Calculated properties

crystal  symmetry  system  theory  remark  result  measured
HfNbCr2Al2C2  P3m1  -  SevenNet-l3i5 (machine-learned potential)  -  shear modulus (Hill average) 69.57 GPa; Young's modulus (Hill average) 183.2 GPa; elastic constant C11 266.0 GPa; elastic constant C12 145.4 GPa; elastic constant C13 107.6 GPa; elastic constant C33 251.8 GPa  -
Ni1 Si2 Ti1  P4/mmm  -  PBE  -  lattice constant a 3.812 Å; lattice constant c 3.537 Å; density 5.258 g/cm³; mean distance to the nearest neighbour 2.600 Å  -
CuIn2PS2  I-4m2  -  PET-MAD-S 1.6 (machine-learned potential)  -  elastic constant C44 37.14 GPa; Poisson's ratio (Hill average) 0.326; longitudinal speed of sound in a polycrystal 4.682 km/s; transverse speed of sound in a polycrystal 2.382 km/s; elastic Debye temperature 280.9 K  -
Hf1 Pt1 Se4  P2/m  under biaxial strain of +1.5% in the (100) plane  PBE+D3(BJ)  -  volume 23 Å³ per atom  -
ordered Ge0.5Sn2.5N4  Pm  -  HSEsol  -  theoretical band gap 1.2 eV  -
Cd5S3Se2  R3m  -1% biaxial strain in the (11-20) plane  Stillinger-Weber (force field)  -  energy relative to the unstrained cell 2.005 meV/atom; mean in-plane stress, positive in tension -1.247 GPa  -
ScBiO3  Cm  -  MACE-MPA-0 (machine-learned potential)  -  volume 14 Å³ per atom  ScBiO3 (C2): volume 13.73 Å³/atom (diffraction)
PbGe3  Cmcm  -  r²SCAN  -  lowest optical phonon at the zone centre (negative if imaginary) 32.92 cm⁻¹  -
BaFe2P2O8  P-1  +0.8% uniaxial strain along [010]  r²SCAN  doubtful: the cell's symmetry or starting geometry may have kept it from a lower structure  lattice constant a 4.857 Å; lattice constant c 8.354 Å; density 4.552 g/cm³; mean distance to the nearest neighbour 1.717 Å; shortest distance from Ba to its first shell of neighbours 2.852 Å; longest distance from Ba to its first shell of neighbours 3.571 Å  -
manganese diboride (MnB2)  P6/mmm  external pressure of 10 GPa  PBEsol  -  density of states within about 0.4 eV of the Fermi level 0.277 states/eV per atom; largest spin moment on one atom 2.056 μB  MnB2 (P6/mmm) at ambient pressure: ordered moment 2.6 μB (powder, for Mn, neutron diffraction)
Mn1 Ni5 Pt6  P4/mmm  under biaxial strain of +1% in the (001) plane  PBE  -  net magnetic moment 0.8 μB per atom  -
As2 Fe2 O7 Rb2  Imm2  -  r²SCAN  -  theoretical gap between filled and empty bands at the mesh's k-points, which can be wider than the band gap (0 if under 0.1 eV) 2.34 eV  -
O6 Pb3 Se1  Cmcm  external pressure of 1.5 GPa  LDA  -  theoretical smallest direct gap 1.846 eV  -
C4 V1 Zr3  Pm-3m  under biaxial strain of +1% in the (110) plane  LDA  -  density of states within about 0.2 eV of the Fermi level 0.341 states/eV per atom; energy relative to the unstrained cell 4.058 meV/atom; mean in-plane stress, positive in tension 5.460 GPa  -
ordered W0.5Mo0.5S2  P-3m1  -  PBE+D3(BJ)  -  theoretical band gap 0.8 eV  W0.5Mo0.5S2 (alloy, P63/mmc): band gap 1.4 eV (photoluminescence at ambient conditions)
Cu3 Ga1 In2 O6  P-3m1  -  MACE-MPA-0 (machine-learned potential)  -  shear modulus (Hill average) 39.64 GPa; Young's modulus (Hill average) 107.4 GPa; elastic constant C11 167.2 GPa; elastic constant C12 80.59 GPa; elastic constant C13 84.01 GPa; elastic constant C33 315.8 GPa  -
ordered PbS0.5Se0.5  P3m1  -  PBEsol+SOC  -  mean electron effective mass 0.37 electron masses  -
α-Zr  P63/mmc  +1% uniaxial strain along [0001]  PBE  -  density of states within about 0.2 eV of the Fermi level 1.048 states/eV per atom; mean Fermi velocity 2.835 10⁵ m/s; energy relative to the unstrained cell 0.712 meV/atom; uniaxial stress, positive in tension 1.142 GPa  -
ordered Hf0.5Zr0.25Ti0.25O2  Cmmm  -  PET-OMat-S (machine-learned potential)  -  volume 12 Å³ per atom  -
C2 Mo1 Ta1  P4/mmm  -  PBE  -  volume 11 Å³ per atom  -
TaIr  P4/mmm  -  PBE  -  density 19.21 g/cm³; mean distance to the nearest neighbour 2.813 Å; lattice constant a 2.887 Å; lattice constant c 3.870 Å; mean distance from the Ir site to its 14 nearest neighbours 2.985 Å  -
ordered InTe0.25Se0.375S0.375  Cm  -  r2SCAN+D3(BJ)  -  lattice constant a 17.12 Å; lattice constant b 4.049 Å; lattice constant c 13.96 Å; density 5.205 g/cm³; mean distance to the nearest neighbour 2.629 Å; β of the conventional cell 96.79 °  -
SbB2N3  R-3c  -  rev-vdW-DF2  -  formation energy -0.3 eV per atom  -
Al2 C1 N1 Ti4  P-3m1  under biaxial strain of -1% in the (0001) plane  PBEsol  -  strain normal to the (0001) plane 0.619 %  -